Calculated properties

According to optB86b-vdW, Al2PAs (space group P-4m2) ((001) biaxial strain, ε = -1.2%) has a mean atomic volume of 21.6 Å³/atom.
At the MEAM (force field) level, mu-Nb6Fe7 (space group R-3m) shows a mean atomic volume of 14.4 Å³/atom.
At the DFT (PBEsol) level, CsCl-type RbI (space group Pm-3m) ((001) biaxial strain, ε = -1%) shows a mean atomic volume of 40.6 Å³/atom. In experiments on unstrained RbI (Fm-3m), the volume is 49.47 Å³/atom (diffraction).
At the PET-OMat-S (machine-learned potential) level, Ga2AlAs2Sb (space group P3m1) (+0.5% [11-20] uniaxial strain) shows a mean atomic volume of 25.8 Å³/atom.
At the DFT (PBE) level, Co2PtPdSi2 (cobalt platinum palladium silicide) (space group P-4m2) (+3% [001] uniaxial strain) shows a mean atomic volume of 14.1 Å³/atom.
At the DFT (PBE) level, VMn2BAs (space group Cmcm) shows a mean atomic volume of 11.9 Å³/atom.
At the MACE-MPA-0 (machine-learned potential) level, smithsonite (ZnCO3) (space group R-3c) ((0001) biaxial strain, ε = +0.5%) shows a mean atomic volume of 9.9 Å³/atom. As measured, unstrained ZnCO3 (R-3c) has a volume of 9.39 Å³/atom (diffraction).
According to DFT (PBEsol), LuAg2 (space group I4/mmm) has a mean atomic volume of 19.5 Å³/atom.
According to DFT (PBE), LuY2O4Cl (space group P4/mmm) has a mean atomic volume of 16.7 Å³/atom.
At the PW91 level, Sn3SiO8 (space group Cmmm) (+3% [001] uniaxial strain) shows a mean atomic volume of 11.7 Å³/atom.
At the DFT (PBEsol) level, In2GaAlN4 (space group Pm) shows a mean atomic volume of 13.1 Å³/atom.
At the PBE+U level, the Eu-Co-Sn compound Eu4CoSn12 (space group Im-3m) shows a mean atomic volume of 27.0 Å³/atom.
At the SevenNet-0 (machine-learned potential) level, the Eu-Li-Ag compound EuLi2Ag3 (space group Cmmm) shows a mean atomic volume of 21.1 Å³/atom.
According to MACE-MPA-0+D3(BJ) (machine-learned potential), Mo2SSe2Te (space group P3m1) ((0001) biaxial strain, ε = +0.5%) has a mean atomic volume of 20.9 Å³/atom.
At the CHGNet 0.3.0 (machine-learned potential) level, CuIn2GeO6 (space group P-6m2) ((0001) biaxial strain, ε = -1.2%) shows a mean atomic volume of 12.1 Å³/atom.
According to PBE+U, CsCoPO4 (space group P21) has a mean atomic volume of 17.4 Å³/atom. In experiments on CsCoPO4 (P21/c), the volume is 16.73 Å³/atom (diffraction).
At the SCAN level, rock-salt YSe (space group Fm-3m) (at 1 GPa) shows a mean atomic volume of 23.5 Å³/atom. When YSe (Fm-3m) at ambient pressure is measured, the volume is 23.76 Å³/atom (diffraction).
According to MACE-MPA-0 (machine-learned potential), LaYAl2O6 (space group R32) has a mean atomic volume of 10.8 Å³/atom.
At the DFT (r2SCAN) level, CuAlMo2S8 (copper aluminum molybdenum sulfide) (space group P2) shows a mean atomic volume of 17.6 Å³/atom.
According to MACE-MPA-0 (machine-learned potential), DyPtBi (space group F-43m) (+3.6% biaxial strain in the (001) plane) has a mean atomic volume of 26.4 Å³/atom.
At the PBE+D3 level, Cd2SeTe (space group C222) (ordered P-4m2 structure) shows a mean atomic volume of 31.8 Å³/atom.
According to PET-OMat-S (machine-learned potential), Sr2FePtO6 (strontium iron platinum oxide) (space group P4/mmm) has a mean atomic volume of 12.6 Å³/atom.
At the DFT (r2SCAN) level, ZrGeO4 (space group I-4m2) ((110) biaxial strain, ε = +4.5%) shows a mean atomic volume of 12.9 Å³/atom. In experiments on unstrained ZrGeO4 (I41/a), the volume is 10.41 Å³/atom (diffraction).
According to DFT (LDA), TaVCrC (tantalum vanadium chromium carbide) (space group P-3m1) (external pressure of 3 GPa) has a mean atomic volume of 11.6 Å³/atom.
According to DFT (PBEsol), the Ti-Cu compound TiCu (space group P-6m2) (external pressure of 3 GPa) has a mean atomic volume of 13.4 Å³/atom. Experimentally, TiCu (P4/mmm) at ambient pressure has a volume of 14.08 Å³/atom (diffraction).
According to DFT (PBE), the Li-In-Pb compound Li2InPb (space group Fm-3m) ((001) biaxial strain, ε = +2%) has a mean atomic volume of 21.7 Å³/atom.
According to DFT (PBE), Mn4Fe8Ge3Si (space group R-3m) has a mean atomic volume of 11.4 Å³/atom.
At the DFT (r2SCAN) level, Rh5B4 (space group P63/mmc) (at 10 GPa) shows a mean atomic volume of 10.4 Å³/atom. In experiments on Rh5B4 (P63/mmc) at ambient pressure, the volume is 10.72 Å³/atom (diffraction).
At the DFT (LDA) level, HfZrN2 (hafnium zirconium nitride) (space group P-6m2) shows a mean atomic volume of 11.4 Å³/atom.
According to DFT (PBEsol), TiHfCN (space group P4/mmm) (-0.8% [001] uniaxial strain) has a mean atomic volume of 10.8 Å³/atom.
At the DFT (PBEsol) level, CaMnSSe (space group Cm) shows a mean atomic volume of 20.6 Å³/atom.
According to rigid-ion Morse (force field), MgZnSn2O6 (magnesium zinc tin oxide) (space group R3) has a mean atomic volume of 11.3 Å³/atom.